| Formula | Space group | Case | Functional | Atomic volume [Å3/atom] | experiment |
|---|---|---|---|---|---|
| HfPdNiAl | F-43m | - | GGA-PBEsol | 14.9 | - |
| In2CoSn | No. 216 | - | GGA-PBEsol | 19.9 | - |
| Rh4P4Se3S | No. 146 | - | HSE06 | 15.8 | - |
| YAgO2 | No. 194 | - | r²SCAN | 16.5 | - |
| Mo3Si5C8 | P3m1 | - | r²SCAN | 11.3 | - |
| B-type scandium oxide | No. 12 | - | rigid-ion Morse (force field) | 11.6 | Sc2O3 (Ia-3): volume = 11.89 Å³/atom (296 K, diffraction) |
| Co2Pt2Ni3 | No. 12 | +0.8% axial strain in the [010] direction | PET-OMat-S (machine-learned potential) | 12.3 | - |
| Hf3ZrIn2C2 | No. 164 | - | r²SCAN | 17.7 | - |